Simulation summary

According to DFT (PBEsol), orthorhombic As₂In₃P (Cmc2₁, #36) has a VRH shear modulus G of 27.14 GPa, a Hill Young's modulus E_H of 70.45 GPa, a VRH Poisson's ratio of 0.298, a Vickers hardness H_V from an empirical formula of 4.098 GPa, a polycrystalline P-wave velocity of 4.201 km/s and a polycrystalline transverse sound velocity of 2.254 km/s.
At the rVV10 level, a vanadium-for-W substitution (site 1 of 3) in monoclinic ordered WSe₁.₅Te₀.₅ (Cm, #8) (1/8 substitution) shows a substitution energy of -0.4 eV.
At the DFT (PBEsol) level, the (100) surface of ZrTiO4 (I-4m2) (3.9 Å film) (remark: doubtful: it includes the strain energy of another functional's geometry) shows a surface energy γ of 0.7 J m⁻².
At the vdW-DF level, the orthorhombic Si₂Sn(100) surface (Imma, #74) (H-terminated 8.1 Å slab) (remark: doubtful: it includes the strain energy of another functional's geometry) shows an excess energy per unit surface area vs. the bulk and free H₂ molecules of 0.070 J m⁻².
At the hybrid DFT (HSE06) level, the cuprite cuprous oxide(111) surface (5.0 Å thick film) shows a valence band maximum below the vacuum level of 6.1 eV. As measured, it has an ionisation energy of 5.78 eV ((111) face, 90 K, 6 eV laser photoemission).
At the DFT (LDA) level, a thin film exposing the (001) face of lead sulfide (ca. 15 Å thick) shows a cell parameter a of 4.138 angstrom, a nearest-neighbor distance averaged over all atoms of 2.794 angstrom and an out-of-plane distance between the outermost atoms of 11.48 angstrom.
At the DFT (PBEsol) level, B_C in trigonal CGeSiSn (P3m1, #156) (doped with 11.1% boron, biaxially strained by -3% in the ordered crystal's own (0001) plane) shows a density of states N(E) averaged over approximately E_F ± 0.4 eV of 0.100 states/eV per atom.
At the MS2 level, neutral Se_Te in trigonal ordered HfSe₁.₅Te₀.₅ (P3m1, #156) (24-atom supercell, referenced to the pure elements) (remark: doubtful: it includes the strain energy of another functional's geometry) shows a defect formation enthalpy ΔH_f of -0.9 eV.
At the DFT (PBEsol) level, the tetragonal GaIn₂NSb₂(100) surface (I4̄m2, #119) (4.1 Å thick film) (remark: doubtful) shows a density of states N(E) averaged over approximately E_F ± 0.2 eV of 0.093 states/eV per atom.
According to DFT (PBEsol), Ga_Cd in rhombohedral ordered Cd₀.₅Hg₀.₅S (R3m, #160) (1/7 substitution) has a substitution energy of 0.2 eV.
According to r2SCAN+SOC, TaSTe (I-4m2) (remark: doubtful) has a density of states N(E) averaged over approximately E_F ± 0.4 eV of 0.603 states/eV per atom.
According to PET-MAD-S 1.6 (machine-learned potential), In3GaTe4 (I-42m) has a volume of 32 Å3/atom.
According to WC, the (001) surface of HfTiO4 (P21/c) (10.4 Å film) has a valence band maximum below the vacuum level of 6.6 eV.
At the DFT (PBE) level, the (010) surface of VFeB2 (Amm2) (9.0 Å film) shows a surface energy γ of 3.6 J m⁻².
At the DFT (r2SCAN) level, the (010) surface of Al5PAs3Sb (Imm2) (8.2 Å film) shows a calculated lowest direct band-gap energy E_dir of 1.489 eV.
At the DFT (PBEsol) level, cubic Mo₂TaW (Fm3̄m, #225) (remark: doubtful: it includes the strain energy of another functional's geometry) shows a ΔH_f of -0.1 eV atom⁻¹.
According to DFT (PBEsol), the trigonal CGeSi₄(112̄0) surface (P3m1, #156) (5.4 Å thick film) has a surface energy γ of 0.8 J m⁻².
At the DFT (PBE) level, neutral V_Ca in cubic Ca₃Cl₃P (28-atom host supercell) shows a mean outward displacement of first-shell atoms from the defect site of 0.105 angstrom and a max. displacement of host atoms of 0.113 angstrom.
According to DFT (PBE), La_Ba in tetragonal As₂BaOTi₂ (P4/mmm, #123) (1/4 substitution) has a cell parameter a of 4.044 angstrom, a cell length c of 7.220 angstrom, a ⟨d⟩ from the doped site to its 22 NNs of 3.808 angstrom and a change in cell volume per atom of -3.011 %.
At the BLYP level, tetragonal CoGe₂NiV₂ (P4̄m2, #115) (remark: doubtful) shows a density of states N(E) averaged over approximately E_F ± 0.4 eV of 0.700 states/eV per atom and a spin polarization P close to the Fermi level of 67.61 %.
At the DFT (r2SCAN) level, neutral Ni_Si in tetragonal CoNiSi₄ (P4/mmm, #123) (24-atom host supercell) shows a density of states N(E) averaged over approximately E_F ± 0.4 eV of 0.344 states/eV per atom.
At the hybrid DFT (HSE06) level, tetragonal Hf₂O₈TiZr (I4̄, #82) shows a calculated widest gap in the density of states around E_F of 5.168 eV and a calculated HOMO-LUMO energy gap ΔE_HL of 5.168 eV.
According to DFT (PBEsol), Ag substituting for Sr in SrPb3S2Se2 (R-3m) (1 in 4) has a cell parameter a of 4.217 angstrom, a cell length c of 41.68 angstrom, a ⟨d⟩ from the doped site to its 6 NNs of 2.924 angstrom and a change in cell volume per atom of -2.634 %.
At the WC level, tetragonal NbO₄Ti (I4̄m2, #119) shows a max. atomic spin moment m_s of 0.379 μ_B.
At the DFT (r2SCAN) level, In_Sn in tetragonal Cd₃SnTe₄ (P4/mmm, #123) (1/4 substitution) shows a cell parameter a of 4.347 angstrom, a cell length c of 12.24 angstrom and a change in cell volume per atom of -0.472 %.
According to DFT (PBE), the (100) surface of CuTiGe (Cmcm) (5.6 Å film) has a density of states N(E) averaged over approximately E_F ± 0.2 eV of 0.879 states/eV per atom.
According to MACE-MPA-0 (machine-learned potential), the (100) surface of Pd2GeSi (Pmn21) (3.4 Å film) has a surface energy γ of 0.9 J m⁻².
According to BLYP, the orthorhombic N₂VW(100) surface (Imm2, #44) (8.4 Å thick film) (remark: doubtful: it includes the strain energy of another functional's geometry) has a surface energy γ of 2.0 J m⁻².
According to WC, tetragonal BrCdCsI₂ (P4/mmm, #123) (remark: doubtful: it includes the strain energy of another functional's geometry) has an enthalpy of mixing ΔH_mix from the Pm3̄m end members CsCdBr₃ and CsCdI₃ of 6.104 meV atom⁻¹.
At the DFT (PBEsol) level, neutral V_Ge in monoclinic GeO₆Si₂ (C2, #5) (36-atom host supercell) shows a total spin magnetic moment of the cell of 4 μ_B.
According to DFT (r2SCAN), rhombohedral Ag₃CuO₂ (R3̄m, #166) has a ΔH_f of -0.3 eV atom⁻¹.
At the DFT (PBEsol) level, the cristobalite-like germanium diselenide(110) surface (I4̄2d, #122) (6.1 Å thick film) shows a surface energy γ of 0.5 J m⁻².